V₄C₃ [C2/m]
functional: DFT (r2SCAN)
remark: doubtful: two programs disagree under PBEsol
E_f: -0.6 eV/atom

V₂Mn₃ [I4/mmm]
functional: PET-OMat-S (machine-learned potential)
Voigt–Reuss–Hill shear modulus: 104.3 GPa
E_VRH: 265.2 GPa
stiffness matrix element C11: 362.2 GPa
stiffness matrix element C12: 106.7 GPa
stiffness matrix element C13: 106.0 GPa
stiffness matrix element C33: 373.4 GPa

TaTi3Mo4 [Pmmm]
functional: DFT (PBEsol)
atomic volume: 16 Å^3/atom

CdZn₂HgSTe₃ [Amm2]
functional: DFT (PBEsol)
E_f: -0.4 eV/atom

Be₂Cd₂STe₃ [Pmm2]
functional: BLYP+D4
remark: without LO-TO splitting
maximum zone-center phonon frequency (no LO-TO splitting): 493 1/cm

CuNi2Sn [P4/mmm]
functional: hybrid DFT (HSE06)
atomic volume: 13 Å^3/atom
observed: CuNi2Sn (Fm-3m): volume = 13.05 Å³/atom (diffraction)

ordered Mg₀.₇₅Zn₀.₂₅O [Cmmm]
functional: DFT (PBEsol)
E_f: -2.4 eV/atom

Au₄Si [I4̄2m], -4.5% uniaxial strain along [110]
functional: r2SCAN+D3(BJ)
remark: doubtful
strain energy: 5.860 meV per atom

wolframite-type zinc molybdate
functional: hybrid DFT (HSE06)
theoretical smallest direct gap: 3.545 eV
observed: band gap = 3.22 eV (wolframite)

MgNi₂In [P4/mmm]
functional: DFT (r2SCAN)
electron-phonon resistivity at 300 K: 8 uOhm cm

SrCaAgP [F-43m]
functional: GW (G0W0@r2SCAN)
theoretical smallest direct gap: 0.499 eV

La₂Zn₄AlGa₃ [C222]
functional: DFT (PBEsol)
Voigt–Reuss–Hill shear modulus: 47.40 GPa
E_VRH: 119.0 GPa
Poisson's ratio (Hill): 0.256
longitudinal sound speed in the polycrystalline material: 4.619 km s⁻¹
polycrystalline transverse sound velocity: 2.647 km s⁻¹
ΘD (elastic): 327.9 K

MgScNi₄ [F4̄3m]
functional: DFT (PBEsol)
atomic volume: 13 Å^3/atom

Nb₄CuGa [I422]
functional: HISS
atomic volume: 16 Å^3/atom

Ge₂Si [I4̄m2], +4.5% shear strain between [001] and [110]
functional: DFT (r2SCAN)
strain energy: 10.13 meV per atom
shear stress component: 3.313 GPa

C15 NbCo₂, +3% biaxial strain in the (001) plane
functional: hybrid DFT (HSE06)
electronic density of states near the Fermi level (within about 0.2 eV): 0.909 states/eV per atom
strain energy: 27.07 meV per atom
average in-plane normal stress (+ tensile, − compressive): 11.34 GPa

ZnPt₂In [Pmm2]
functional: DFT (r2SCAN)
remark: without LO-TO splitting
maximum zone-center phonon frequency (no LO-TO splitting): 192 1/cm

Zr2SSe2Te [Pm], +2.4% uniaxial strain along [001], other dimensions held
functional: HSE12
theoretical smallest direct gap: 0.850 eV

Na₂YBiO₄ [P2/m]
functional: GW (G0W0@LDA)
theoretical smallest direct gap: 3.686 eV

Pd₂AgCu₃ [P4/mmm]
functional: WC
theoretical band gap: 0.0 eV

Ag₂InGaTe₄ [I4̄], at 4 GPa
functional: PET-OMat-S (machine-learned potential)
atomic volume: 31 Å^3/atom

GeHgS₂ [P3̄m1]
functional: DFT (PBEsol)
Voigt–Reuss–Hill shear modulus: 11.01 GPa
E_VRH: 29.53 GPa
stiffness matrix element C11: 101.6 GPa
stiffness matrix element C12: 42.14 GPa
stiffness matrix element C13: 8.96 GPa
stiffness matrix element C33: 26.65 GPa

SrGa2B2N [I4/mmm]
functional: TM
atomic volume: 13 Å^3/atom

ordered W₀.₅Mo₀.₅Pt₂ [P4/mmm]
functional: optB88-vdW
electronic density of states near the Fermi level (within about 0.2 eV): 0.738 states/eV per atom
Voigt–Reuss–Hill shear modulus: 110.2 GPa
E_VRH: 289.8 GPa
stiffness matrix element C11: 468.8 GPa
stiffness matrix element C12: 123.5 GPa
stiffness matrix element C13: 189.2 GPa

ScSbCr₂O₆ [R3]
functional: DFT (r2SCAN)
remark: not the ground state
E_f: -2.4 eV/atom

SbGaSSe₂ [R3m]
functional: DFT-LDA
theoretical band gap: 0.5 eV

BaMgAl₃ [I4̄m2], -1% uniaxial strain along [100]
functional: DFT (r2SCAN)
electronic density of states near the Fermi level (within about 0.2 eV): 0.336 states/eV per atom
strain energy: 0.541 meV per atom
stress along the uniaxial loading direction (positive for tension): -0.742 GPa

MgScCu₂ [Fm3̄m], -2% biaxial strain in the (111) plane
functional: SevenNet-l3i5 (machine-learned potential)
atomic volume: 16 Å^3/atom

Ca₅MgLa₄ [P2/m]
functional: hybrid DFT (HSE06)
electronic density of states near the Fermi level (within about 0.4 eV): 0.988 states/eV per atom

LaRu₂Cu₂C [P4/mmm]
functional: DFT-LDA
theoretical band gap: 0.0 eV

Zr₃MoPt₂ [P4/mmm]
functional: DFT (PBEsol)
E_f: -0.7 eV/atom

MgCd₂Zn₃S₆ [P3m1]
functional: DFT (PBEsol)
average electron effective mass: 0.17 m₀